DFT results

ordered In0.25Ga0.25Al0.5P (P-42m, No. 111), -2.4% uniaxial strain along [001] | PET-OMAD-S (machine-learned potential) | volume per atom: 21.4 Å³ per atom
LiC (Immm), +1% biaxial strain in the (010) plane | DFT (PBEsol) | volume per atom: 11.6 Å³ per atom; vs lab value: unstrained LiC (Immm): volume = 11.99 Å³/atom (diffraction)
silicon (C2/m, No. 12) | GFN1-xTB (tight binding) | volume per atom: 22.9 Å³ per atom; vs lab value: Si (Fd-3m): volume = 20.02 Å³/atom (diffraction)
defect chalcopyrite CdGa2Te4 (I-4), +2% biaxial strain in the (100) plane | DFT (PBEsol) | volume per atom: 32.0 Å³ per atom; vs lab value: unstrained CdGa2Te4 (I-4): volume = 31.32 Å³/atom (diffraction)
Ba2ZrTiO6 (P4/mmm), +3% uniaxial strain along [001] | rigid-ion Morse (force field) (remark: doubtful) | volume per atom: 14.1 Å³ per atom
ordered Zr0.8Ti0.2N (R-3m, No. 166) | optB88-vdW | volume per atom: 11.6 Å³ per atom
tetragonal BTO | r2SCAN+D3(BJ) | volume per atom: 12.8 Å³ per atom; vs lab value: volume = 12.85 Å³/atom (diffraction)
SmSI-type hafnium nitride chloride, +2.4% biaxial strain in the (0001) plane | rev-vdW-DF2 | volume per atom: 17.4 Å³ per atom